Calculated properties

Ti₃CH₂ [R3m] by r2SCAN => average volume per atom 10 Å³ per atom
calcium tetraborate (CaB₄O₇) [Pnma] by r2SCAN => average volume per atom 8 Å³ per atom
Ir₇As₅Te₂Se₉ [P1] by r²SCAN+rVV10 => average volume per atom 19 Å³ per atom
SmAlO3 [Pnma] by r2SCAN => average volume per atom 10 Å³ per atom; vs expt.: volume = 10.46 Å³/atom (diffraction)
Cu₃Mg₂TaO₆ [P6₃/mcm] by r2SCAN => average volume per atom 12 Å³ per atom
CoCuGa₂ [P4/mmm] by r2SCAN => average volume per atom 12 Å³ per atom
Ca₂HfTiO₆ [P2₁/c] by r²SCAN+U => average volume per atom 12 Å³ per atom
SbTeS [P1̄] by r²SCAN+rVV10 => average volume per atom 29 Å³ per atom